Calculated properties

Co replacing Ni (CoNi) in Hf<sub>3</sub>Fe<sub>2</sub>Ni (P4/mmm, no. 123) (1 in every 4 substituted) was studied in r²SCAN, where its a equals 3.117 Å, its c equals 9.494 Å, its mean dopant–neighbour distance over the 8 closest atoms equals 2.726 Å and its volume change per atom equals -0.260 %. Sn<sub>4</sub>Si<sub>4</sub>CGe<sub>7</sub> (P1, no. 1) was studied in r²SCAN, where its a equals 3.998 Å, its b-axis length equals 6.982 Å and its c equals 13.82 Å. Sr<sub>2</sub>Au<sub>3</sub>Al<sub>6</sub> (P31m, no. 157) was studied in r²SCAN, where its a equals 7.977 Å and its c equals 4.260 Å. Within r²SCAN, Ag replacing Ti (AgTi) in BaTiO<sub>3</sub> (Amm2, no. 38) (1 in every 8 substituted) is found to have an a of 3.980 Å, a b-axis length of 5.730 Å, a c of 5.750 Å, a mean dopant–neighbour distance over the 6 closest atoms of 2.106 Å and a volume change per atom of 0.700 %. Within GGA-PBEsol, DyNi2Si2 (I4/mmm, No. 139) is found to have an a of 3.925 Å, a c of 9.412 Å, a ρ<sub>calc</sub> of 7.697 g/cm³, an average distance from each atom to its closest neighbor of 2.427 Å and a shortest interatomic distance d<sub>min</sub> of 2.278 Å. Within r²SCAN, P replacing Se (PSe) (site 2 of 2) in Cd<sub>3</sub>SSe<sub>2</sub> (P31m, no. 157) (1 in every 12 substituted) is found to have an a of 7.390 Å, a c of 6.984 Å, a mean dopant–neighbour distance over the 4 closest atoms of 2.511 Å and a volume change per atom of -0.718 %. Within GGA-PBEsol, AgCrTiS<sub>4</sub> (I2<sub>1</sub>2<sub>1</sub>2<sub>1</sub>, no. 24) is found to have an a of 7.136 Å, a b-axis length of 7.232 Å and a c of 9.987 Å. Sc6AsP2Sb3 (C2/m) was studied in r²SCAN, where its a equals 6.825 Å, its b-axis length equals 11.81 Å and its c equals 6.986 Å. Within GGA-PBEsol, RhCo2Al3 (P4/mmm) is found to have an a of 2.883 Å and a c of 8.596 Å. Within GGA-PBEsol, Na2CdBr4 (Cmmm) is found to have an a of 8.452 Å, a b-axis length of 11.79 Å, a c of 4.068 Å, a ρ<sub>calc</sub> of 3.916 g/cm³, an average distance from each atom to its closest neighbor of 2.826 Å and a mean nearest-neighbour (NN) distance of bromine for a coordination number of 4 of 2.885 Å. Within GGA-PBEsol, Ba replacing K (BaK) in KNp<sub>2</sub>Se<sub>6</sub> (Immm, no. 71) (1 in every 4 substituted) is found to have an a of 4.006 Å, a b-axis length of 5.433 Å, a c of 21.16 Å, a mean dopant–neighbour distance over the 8 closest atoms of 3.290 Å and a volume change per atom of -0.715 %. Nb replacing Hf (NbHf) in Hf<sub>2</sub>TiNi (P4/mmm, no. 123) (1 in every 16 substituted) was studied in r²SCAN, where its a equals 3.178 Å, its c equals 6.962 Å, its mean dopant–neighbour distance over the 13 closest atoms equals 2.948 Å and its volume change per atom equals -0.225 %. Within HSE, Cl replacing O (ClO) (next to 1 Ge and 1 Si) in GeSiN<sub>2</sub>O (Pc, no. 7) (1 in every 8 substituted) is found to have an a of 5.127 Å, a b-axis length of 8.219 Å, a c of 5.779 Å, a mean dopant–neighbour distance over the 2 closest atoms of 2.431 Å and a volume change per atom of 2.142 %. V<sub>4</sub>C<sub>2</sub>PS (P-6m2, no. 187) was studied in GGA-PBEsol, where its a equals 3.052 Å, its c equals 10.74 Å, its ρ<sub>calc</sub> equals 5.573 g/cm³, its average distance from each atom to its closest neighbor equals 2.136 Å and its shortest interatomic distance d<sub>min</sub> equals 2.040 Å. Mg3Sc2SiO8 (Cm) was studied in HSE, where its a equals 16.58 Å, its b-axis length equals 3.236 Å and its c equals 5.709 Å. Within HSE, Cd<sub>6</sub>SnSi<sub>5</sub>P<sub>9</sub>As<sub>3</sub> (P1, no. 1) (closely spaced dopants) is found to have an a of 10.61 Å, a b-axis length of 10.60 Å, a c of 11.62 Å and a d<sub>min</sub>(Sn–Sn) of 4.072 Å. When MgTiO3 (R-3) is measured, a = 5.054, c = 13.898 Å (geikielite, ilmenite type, 299 K, X-ray diffraction). Within GGA-PBEsol, geikielite (MgTiO3) (R-3) is found to have an a of 5.050 Å and a c of 13.86 Å. Measurements on Ba2DySbO6 (Fm-3m) find a = 8.425 Å (neutron powder diffraction) and a density of 7.259 g/cm³ (cubic). Within GGA-PBEsol, double perovskite Ba<sub>2</sub>DySbO<sub>6</sub> is found to have an a of 8.415 Å, a ρ<sub>calc</sub> of 7.301 g/cm³, an average distance from each atom to its closest neighbor of 2.216 Å and a mean nearest-neighbour (NN) distance of oxygen for a coordination number of 2 of 2.104 Å. Within r²SCAN, Co substituting for Pd in RuPt6Pd (P4/mmm) (1 in 4) is found to have an a of 3.917 Å, a c of 7.796 Å and a mean dopant–neighbour distance over the 12 closest atoms of 2.747 Å. Ba replacing Ca (BaCa) in ilmenite-type CaSnO<sub>3</sub> (1 in every 6 substituted) was studied in HSE, where its a equals 5.536 Å, its c equals 15.61 Å, its mean dopant–neighbour distance over the 6 closest atoms equals 2.656 Å and its volume change per atom equals 3.005 %. Si<sub>4</sub>Ge<sub>3</sub>Sn (Amm2, no. 38) was studied in r²SCAN, where its a equals 4.002 Å, its b-axis length equals 8.033 Å and its c equals 11.34 Å. Within r²SCAN, TaMo23Ir8 (I-4m2) is found to have an a of 9.947 Å and a c of 9.959 Å. A (110) film of Sc2NiAl (about 9 Å thick) was studied in GGA-PBEsol, where its a equals 4.535 Å, its b-axis length equals 6.645 Å, its average distance from each atom to its closest neighbor equals 2.641 Å and its height difference Δz between the highest and lowest atoms equals 6.910 Å. Measurements on TaCo2Al (Fm-3m) find a = 5.927 Å (L2_1 (Heusler)). TaCo2Al (Fm-3m) was studied in r²SCAN, where its a equals 5.922 Å. Within r²SCAN, V substituting for Ti (11-fold site) in Ti2Si3 (Fmmm) (1 in 12) is found to have an a of 6.881 Å, a b-axis length of 7.006 Å, a c of 12.06 Å, a mean dopant–neighbour distance over the 11 closest atoms of 2.753 Å and a volume change per atom of -0.701 %. CaPd<sub>3</sub>Al<sub>2</sub> (P6/mmm, no. 191) was studied in r²SCAN, where its a equals 5.602 Å, its c equals 3.912 Å, its ρ<sub>calc</sub> equals 6.455 g/cm³, its average distance from each atom to its closest neighbor equals 2.654 Å and its mean nearest-neighbour (NN) distance of palladium for a coordination number of 8 equals 2.669 Å. Within r2SCAN+D3(BJ), Ti<sub>2</sub>Pt<sub>3</sub>S<sub>5</sub>Se<sub>5</sub> (P3m1, no. 156) is found to have an a of 3.573 Å and a c of 27.67 Å. Within r²SCAN, P replacing Al (PAl) in beta-Al<sub>2</sub>TiO<sub>5</sub> (Cmcm, no. 63) (1 in every 12 substituted) is found to have an a of 3.577 Å, a b-axis length of 9.447 Å, a c of 9.903 Å, a mean dopant–neighbour distance over the 6 closest atoms of 2.132 Å and a volume change per atom of 3.022 %. Within r²SCAN, Ga replacing Ge (GaGe) in pyrochlore Lu<sub>2</sub>Ge<sub>2</sub>O<sub>7</sub> (Fd-3m, no. 227) (1 in every 8 substituted) is found to have an a of 9.835 Å, a mean dopant–neighbour distance over the 6 closest atoms of 1.966 Å and a volume change per atom of 0.616 %. Within r²SCAN, Ta4GaAlC2 (Amm2) is found to have an a of 13.77 Å, a b-axis length of 3.091 Å, a c of 5.359 Å, a ρ<sub>calc</sub> of 12.30 g/cm³, an average distance from each atom to its closest neighbor of 2.340 Å and a mean nearest-neighbour (NN) distance of aluminum for a coordination number of 12 of 2.972 Å. Zr<sub>4</sub>S<sub>5</sub>SeTe<sub>2</sub> (Pm, no. 6) was studied in r2SCAN+D3(BJ), where its a equals 9.056 Å, its b-axis length equals 3.764 Å and its c equals 9.077 Å. Within r²SCAN, Cl substituting for Se (next to 5 Ag and 1 Te) in Ag4TeSe5 (I4/m) (1 in 15) is found to have an a of 8.888 Å, a c of 5.575 Å, a mean dopant–neighbour distance over the 6 closest atoms of 2.865 Å and a volume change per atom of 0.783 %.